Calculated properties

| Formula | Space group | lab value | Functional | Mean atomic volume [A^3/atom] |
|---|---|---|---|---|
| ferroelectric orthorhombic HfO₂ | - | HfO2 (P21/c): volume = 11.53 Å³/atom (diffraction) | DFT-PBEsol | 10.9 |
| IrTiSi₂ | No. 11 | - | PET-OMAD-S (machine-learned potential) | 13.9 |
| Co₄MgCaS₈ | No. 216 | - | DFT-PBEsol | 16.9 |
| Ti4Al3Si4Ge | C2 | - | DFT (r2SCAN) | 15.1 |
| L12 PtNi₃ | No. 221 | - | DFT-PBE | 12.2 |
| ZrHfGe₂O₈ | No. 82 | - | DFT (r2SCAN) | 10.4 |
| Zn₂STe | No. 160 | - | DFT-PBEsol | 23.5 |
| Y3ScIn4O12 | R3 | - | SevenNet-0 (machine-learned potential) | 13.8 |
| ZnO | No. 216 | ZnO (P63mc): volume = 11.90 Å³/atom (298 K, diffraction) | PET-OMat-S (machine-learned potential) | 12.4 |
| BaPb3S4O12 | Pm | - | SevenNet-l3i5 (machine-learned potential) | 16.0 |
| Ni3CuAl4 | Cmmm | - | MACE-MPA-0 (machine-learned potential) | 12.2 |
| GaSbTe3 | R3m | - | PBE+D3(BJ) | 28.5 |